We ran LC-ωPBE on K3O4V (space group I-42m) ((001)-plane biaxial strain: +2%, cell clamped out of plane) and found that its calculated Eg^dir is 10.52 eV. When ordered Sc0.25Ga0.25Al0.5N (space group P3m1) is calculated with r2SCAN0, the calculated Eg^dir is 5.334 eV. When CaGe3S4 (space group Pm) ((010)-plane biaxial strain: +2.4%, cell clamped out of plane) is calculated with evGW0@r2SCAN, the calculated Eg^dir is 1.239 eV. We ran vdW-DF3-opt1 on SSeSi (space group C2/m) (-1.5% (001) biaxial strain) (remark: doubtful: it relaxed to a cell whose proportions differ from the given one's by over 8%) and found that its calculated Eg^dir is 2.160 eV. When AsLi2NbO6 (space group R-3) is calculated with r2SCANh, the calculated Eg^dir is 4.567 eV. We ran DD-RSH-CAM on CuLuS2 (space group P3m1) and found that its calculated Eg^dir is 3.682 eV. We ran HSE12s+SOC on Au2ZnIn2Se4S (space group Cm) and found that its calculated Eg^dir is 0.372 eV and its hole effective mass mh* harmonically averaged over directions is 0.188 m_e. When In4Al4SbAs7 (space group R3m) is calculated with HISS+SOC, the calculated Eg^dir is 0.360 eV and the hole effective mass mh* harmonically averaged over directions is 0.197 m_e. When ordered Mg0.25Hg0.75S0.5Te0.5 (space group Pm) is calculated with HISS+SOC, the calculated Eg^dir is 0.615 eV and the hole effective mass mh* harmonically averaged over directions is 0.180 m_e. We ran DD-RSH-CAM on Ag2FH2Rb (space group I4/mmm) (constrained to the RbK2H2F lattice) and found that its calculated Eg^dir is 3.448 eV. When zinc-blende BeS (space group F-43m) (-0.5% (111) biaxial strain) is calculated with QSGW, the calculated Eg^dir is 7.860 eV. When Al2As2InP (space group P3m1) is calculated with AM05, the calculated Eg^dir is 0.964 eV. When hexagonal TeZn (space group P63mc) (-1.2% (0001) biaxial strain) is calculated with GW (G0W0 from r2SCAN), the calculated Eg^dir is 2.504 eV. Measurements on TeZn (P63mc) find a band gap of 2.3 eV (nanostructure, micro-photoluminescence of single nanowires at room temperature). When S3Zr (space group P21/m) (ε = +2% along [100], all other strain components zero) is calculated with r2SCAN, the calculated Eg^dir is 1.508 eV. When unstrained S3Zr (ZrSe3 type, P21/m) is measured, the smallest direct gap is 2.57 eV (single crystal, E perpendicular to b, optical absorption). When In4P3As (space group P-43m) is calculated with r2SCAN, the calculated Eg^dir is 0.777 eV. We ran PBEsol0 on F6PdSn (space group R-3m) and found that its calculated Eg^dir is 2.992 eV.